Computed values

At the DD-PBE0 level, α-quartz SiO2 (space group P3_221) (-1% equibiaxial strain in (0001)) shows a theoretical bandgap energy of 10.37 eV. Measurements on unstrained SiO2 (α-quartz, P3121) find a band gap of 8.9 eV. According to r2SCAN+SOC, CdZnSi2Sb4 (space group I-4) has a heat of formation of 0.00 eV per atom. According to DFT (LDA), ordered Ta0.5Nb0.5WMo4 (space group P-1) has a theoretical bandgap energy of 0.00 eV. At the bond-order (force field) level, ZnTe (-1% equibiaxial strain in (001)) shows a cell volume per atom of 27.2 Å³/atom. When unstrained ZnTe (F-43m) is measured, the volume is 28.08 Å³/atom (diffraction). At the DFT-HSE06 level, Au3SnBiSb (space group Cmcm) shows a cell volume per atom of 24.1 Å³/atom. At the PBEsol+DMFT level, Rh (space group Fm-3m) shows a largest long-lived d-shell local moment in the paramagnetic state of 0.136 μB, a maximum short-time (τ = 0) d-shell moment of 1.326 μB and a quasiparticle mass enhancement factor m*/m_b of 1.224. At the DFT-PBEsol level, rutile SnO2 (space group P4_2/mnm) (uniaxial strain ε = -4.5% along [110]) shows a theoretical bandgap energy of 1.10 eV. In the lab, SnO2 (P42/mnm) shows a band gap of 3.6 eV (n-type). At the DFT-HSE06 level, Ca3Lu4O9 (space group R32) shows a cell volume per atom of 14.5 Å³/atom. At the DFT-HSE06 level, TaNb3V4Al4 (space group Pmm2) (+1% biaxial strain in the (001) plane, other dimensions held) shows a N(E) within ~0.4 eV of E_F of 0.601 states/eV per atom, a ΔE vs. the undeformed cell of 4.102 meV atom⁻¹ and a half-trace of the in-plane stress tensor (compression negative) of 4.038 GPa. At the DFT-PBEsol level, rhombohedral LaGaO3 (space group R-3c) (+2.4% equibiaxial strain in (0001)) (remark: without LO-TO splitting) shows a highest Γ-point phonon frequency of 651 cm^-1. According to GW (G0W0 from r2SCAN), α-Si3N4 (space group P31c) has a theoretical minimum direct band gap of 6.624 eV. As measured, it has an optical gap of 5.6 eV (powder, diffuse reflectance edge). According to DFT-PBEsol, Co2WSi6 (space group C222) has a lowest Γ-point phonon frequency excluding acoustic modes (imaginary reported as negative) of -48.74 cm^-1. At the rev-vdW-DF2 level, 2H-BaNiO3 (space group P6_3/mmc) (+3% equibiaxial strain in (0001), other strain components zero) shows a ΔE vs. the undeformed cell of 15.03 meV atom⁻¹ and a half-trace of the in-plane stress tensor (compression negative) of 5.688 GPa. According to MACE-MPA-0 (machine-learned potential), NaAlSe2 (space group C2) (uniaxial strain ε = +2.4% along [010]) has a cell volume per atom of 37.3 Å³/atom. In experiments on unstrained NaAlSe2 (C2/c), the volume is 24.88 Å³/atom (diffraction). According to r2SCAN-L, ordered NaAl0.5Ga0.5Se2 (space group I-4) has a heat of formation of -1.07 eV per atom. According to vdW-DF3-opt2, SiC (space group I2_12_12_1) has a cell volume per atom of 11.1 Å³/atom. Experimentally, SiC (24-layer polytype, R3m) has a volume of 10.37 Å³/atom (diffraction). According to rVV10, Al2AsPSe8 (space group C2) has a theoretical density of 4.074 g/cc, a mean NN distance of 2.354 Å, a unit-cell edge length a of 7.963 Å, a unit-cell parameter b of 10.02 Å, a cell parameter along the c axis of 8.091 Å and an angle between the a and c axes of the conventional cell of 91.90 deg. At the DFT-PBEsol level, Ta2RhAl3 (space group P6_3/mmc) shows a theoretical bandgap energy of 0.00 eV. According to DFT-PBEsol, ZrGe (space group Fm-3m) has a N(E) within ~0.2 eV of E_F of 0.251 states/eV per atom, a ⟨v_F⟩ of 4.671 10⁵ m/s, an orientationally averaged unscreened plasma frequency of 2.703 eV and a ρ × λ (directional average) of 34.49 10⁻¹⁶ Ω m². At the DFT-PBEsol level, CoGaGe (space group F-43m) shows a heat of formation of -0.22 eV per atom. According to PBEsol+D3(BJ), ordered Mg0.4Hg0.6Se0.6Te0.4 (space group R3m) has a cell volume per atom of 29.5 Å³/atom. At the AM05 level, LaCuO3 (space group R-3c) shows a N(E) within ~0.2 eV of E_F of 0.278 states/eV per atom. At the BEEF-vdW level, YZrNb2Ge2 (space group P4mm) shows a heat of formation of -0.62 eV per atom. At the DFT-r2SCAN level, Na2Pb2S3 (space group C2/m) (uniaxial strain ε = +0.75% along [001]) shows a lowest Γ-point phonon frequency excluding acoustic modes (imaginary reported as negative) of 32.12 cm^-1, a direction-averaged optical dielectric constant of 5.871 and a long-wavelength index of refraction (isotropic average) of 2.423.